First-principles data

[hybrid DFT (HSE06)] KRbLaYS4 (P2/m): directionally averaged hole effective mass (harmonic mean) = 0.660 mₑ, arithmetic mean of the Voigt and Reuss shear moduli = 25.44 GPa, aggregate Young's modulus Y (VRH) = 63.54 GPa, maximum phonon frequency at Γ (simulation cell) = 271.7 1/cm, Voigt-Reuss-Hill Poisson ratio ν_VRH = 0.249, longitudinal wave speed c_L in a polycrystal = 4.660 km/s
[PBEsol+D3(BJ)] Al5P4As (Imm2, orthorhombic), at a pressure of 2 GPa: average volume per atom = 20.0 Å3/atom
[r2SCAN+SOC] CaPtPb2O6 (Cmmm, orthorhombic), at a pressure of 2.5 GPa (remark: doubtful): near-Fermi-level density of states (DOS, window half-width ≈ 0.2 eV) = 0.142 states/eV per atom
[DFT (PBEsol)] 2H-CuGaO2 (P63/mmc) (remark: without LO-TO splitting): highest Γ-point phonon frequency = 750 1/cm; vs experiment: CuGaO2 (rhombohedral delafossite, R-3m): highest zone-centre phonon 729 cm⁻¹ (Raman spectroscopy)